Computed values

At the BEEF-vdW level, Fe₇C₃ (space group Pnma, #62) shows a volume of 9.2 Å³ per atom. In experiments on it, the volume is 9.31 Å³/atom (diffraction).

At the optB88-vdW level, rock-salt EuTe shows a bulk modulus of 37 GPa. Experiment gives EuTe (Fm-3m) a bulk modulus of 40 GPa (298 K).

At the revPBE+D3 level, B1 KCl shows an isotropic shear modulus of 9.21 GPa, an isotropic Young's modulus of 23.3 GPa, an isotropic Poisson's ratio of 0.267, an elastic constant C11 of 42.1 GPa, an elastic constant C12 of 4.0 GPa and an elastic constant C13 of 4.0 GPa. In experiments on it, the shear modulus is 10.2 GPa (polycrystal, 99% dense), the Young's modulus is 23 GPa (polycrystal, 298 K), the Poisson's ratio is 0.278 (NaCl structure, polycrystal, 298 K, Voigt-Reuss-Hill average of single-crystal constants, from single-crystal elastic constants), the C11 is 40.5 GPa (298 K, isothermal) and the C12 is 6.9 GPa (295 K).

At the BLYP level, NaCl-type GdAs shows a lattice constant a of 5.998 Å. As measured, GdAs (Fm-3m) has a = 5.862 Å (298 K).

At the vdW-DF3-opt2 level, CdI2-type TiCl₂ (space group P3̄m1, #164) shows a volume of 19.0 Å³ per atom.

According to r²SCAN0, orthorhombic CsPbBr₃ (space group Pnma, #62) has an electronic permittivity of 3.75.

At the LAK level, orthorhombic BaBr₂ (space group Pnma, #62) shows a lattice constant a of 8.393 Å, a lattice constant b of 5.023 Å and a lattice constant c of 10.068 Å. Measurements on it find a = 8.276, b = 4.956, c = 9.919 Å (diffraction, on the paper's own axes).

According to revPBE+D3, Ni₃B (space group Pnma, #62) has a lattice constant a of 5.112 Å, a lattice constant b of 6.535 Å and a lattice constant c of 4.328 Å. As measured, it has a = 5.227, b = 6.613, c = 4.39 Å (powder XRD, on the paper's own axes).

According to r²SCAN+rVV10, TlCl (space group Pm3̄m, #221) has a cohesive energy of 3.05 eV per atom. Experimentally, TlCl (Pm-3m) has a cohesive energy of 508 kJ/mol (heats of formation).

At the revPBE level, BeAl₂O₄ (space group Pnma, #62) shows an electronic permittivity of 3.18.

According to optB86b-vdW, Ba₂Cu₃O₄Cl₂ (space group I4/mmm, #139) has a formation energy of -1.69 eV per atom.

At the SCAN level, LiV₃O₈ (space group P2₁/m, #11) shows a lattice constant a of 6.658 Å, a lattice constant b of 3.542 Å, a lattice constant c of 11.699 Å and a cell angle β of 104.58 degrees.

According to DFT (PBEsol), GdAgGe (space group P6̄2m, #189) has a volume of 20.3 Å³ per atom. When it is measured, the volume is 20.92 Å³/atom (diffraction).

At the vdW-DF-cx level, K2S (space group Fm-3m) shows a calculated band gap of 2.42 eV.

According to DFT (PBEsol), VCo₃ (space group P6₃/mmc, #194) has a formation energy of -0.23 eV per atom.

According to HSE06+D3, KOH (space group P2₁/c, #14) has a volume of 13.0 Å³ per atom. In experiments on KOH (P21/c), the volume is 14.04 Å³/atom (diffraction).